{"formula": "GaAl₅P₃Sb₃", "sg": "Cm", "case": "-2% [010] uniaxial strain", "xc": "PET-OMat-S (machine-learned potential)", "average volume per atom [Å^3/atom]": 25.1}
{"formula": "h-BN", "sg": "P6₃/mmc", "case": "-2.4% [1-100] uniaxial strain", "xc": "rVV10", "average volume per atom [Å^3/atom]": 9.0, "experiment": "unstrained BN (P63/mmc): volume = 9.04 Å³/atom (diffraction)"}
{"formula": "NiCuSn₂", "sg": "Pmma", "xc": "GGA-PBE", "average volume per atom [Å^3/atom]": 18.8}
{"formula": "B6N5P", "sg": "P-62m", "case": "at 1.5 GPa", "xc": "rev-vdW-DF2", "average volume per atom [Å^3/atom]": 9.6}
{"formula": "orthorhombic TaNi₃", "case": "-2.4% [001] uniaxial strain", "xc": "PET-OMat-S (machine-learned potential)", "average volume per atom [Å^3/atom]": 12.2, "experiment": "unstrained TaNi3 (Pmmn): volume = 12.22 Å³/atom (diffraction)"}
{"formula": "VP2O7", "sg": "P21/c", "case": "-0.8% biaxial strain in the (001) plane", "xc": "PET-OMat-S (machine-learned potential)", "average volume per atom [Å^3/atom]": 13.3, "experiment": "unstrained VP2O7 (P21): volume = 12.38 Å³/atom (diffraction)"}
{"formula": "Ti3SiC4", "sg": "P-43m", "xc": "DFT-LDA", "average volume per atom [Å^3/atom]": 12.0}
{"formula": "FeAu₇", "sg": "I4/mmm", "case": "+1% [110] uniaxial strain", "xc": "GGA-PBEsol", "average volume per atom [Å^3/atom]": 16.6}
{"formula": "PtPdNiSi", "sg": "Pmc2₁", "xc": "GGA-PBEsol", "average volume per atom [Å^3/atom]": 13.5}
{"formula": "Cd₄Bi₆ICl", "sg": "C2", "xc": "PET-OMat-S (machine-learned potential)", "average volume per atom [Å^3/atom]": 37.4}
{"formula": "Sc₂Ti₂O₇", "sg": "C2/m", "xc": "MACE-MPA-0 (machine-learned potential)", "average volume per atom [Å^3/atom]": 13.5}
{"formula": "Ga₄AlIn₃P₈", "sg": "R3m", "xc": "GGA-PBE", "average volume per atom [Å^3/atom]": 23.0}
{"formula": "hexagonal antiperovskite NaBa₃N", "case": "(10-10) plane strained biaxially by -2%", "xc": "GGA-PBEsol", "average volume per atom [Å^3/atom]": 40.5}
{"formula": "Sr₂Pd₂In", "sg": "C2/c", "case": "+1.6% [001] uniaxial strain", "xc": "r²SCAN", "average volume per atom [Å^3/atom]": 25.8, "experiment": "unstrained Sr2Pd2In (C2/c): volume = 25.54 Å³/atom (diffraction)"}
{"formula": "Zr₂Ti₂Ge₃Si₅", "sg": "C2", "xc": "r²SCAN", "average volume per atom [Å^3/atom]": 16.0}
{"formula": "Ga₄C", "sg": "Pm-3m", "xc": "PBEsol+D3(BJ)", "average volume per atom [Å^3/atom]": 15.6}
{"formula": "LiCaCu₄", "sg": "Cmmm", "case": "(100) plane strained biaxially by +1.5%", "xc": "MACE-MPA-0 (machine-learned potential)", "average volume per atom [Å^3/atom]": 16.4}
{"formula": "Ta₂MoHg", "sg": "Fm-3m", "case": "P = 4 GPa", "xc": "PET-OMat-S (machine-learned potential)", "average volume per atom [Å^3/atom]": 17.7}
{"formula": "L12 TiPd3", "sg": "Pm-3m", "xc": "GGA-PBEsol", "average volume per atom [Å^3/atom]": 14.4, "experiment": "volume = 13.94 Å³/atom (diffraction)"}
{"formula": "Ge₂Si₅C₅", "sg": "Cm", "xc": "GGA-PBE", "average volume per atom [Å^3/atom]": 13.0}
{"formula": "monoclinic Rb₂MoO₄", "case": "+2% [100] uniaxial strain", "xc": "MACE-MPA-0 (machine-learned potential)", "average volume per atom [Å^3/atom]": 21.9, "experiment": "unstrained Rb2MoO4 (C2/m): volume = 20.24 Å³/atom (diffraction)"}
{"formula": "RuAl2", "sg": "I4/mmm", "case": "+1% biaxial strain in the (001) plane", "xc": "MACE-MPA-0 (machine-learned potential)", "average volume per atom [Å^3/atom]": 14.0}
{"formula": "CaTl2Sn", "sg": "P4/mmm", "xc": "r²SCAN", "average volume per atom [Å^3/atom]": 27.7}
{"formula": "In₆NP₂As₃", "sg": "P3m1", "xc": "MACE-MPA-0 (machine-learned potential)", "average volume per atom [Å^3/atom]": 26.2}